First-principles data

r²SCAN0 run on Sr2AlTaO6 (P4/mmm) finished: ε(0) = 34.3 [experiment: Sr(Al0.5Ta0.5)O3 (alloy, cubic, ordered, Fm-3m): static permittivity 11.78]
r2SCAN run on bixbyite Sc2O3 finished: ε(0) = 15.6 [experiment: static permittivity 14]
r2SCAN run on AlTa2O6 (Cmmm) finished: ε(0) = 31.9
r²SCAN+rVV10 run on CaCdF4 (I41/amd) finished: ε(0) = 7.3
r²SCANh run on chalcopyrite-type LiPN2 finished: ε(0) = 8.5
HSEsol run on ordered MgTe0.8Se0.2 (I-4m2) finished: ε(0) = 7.3
r²SCAN+rVV10 run on BaMg2Se3 (Immm) finished: ε(0) = 14.9
r²SCAN, with HSE06's ε∞ run on Ba3NiO4 (R3c) finished: ε(0) = 20.9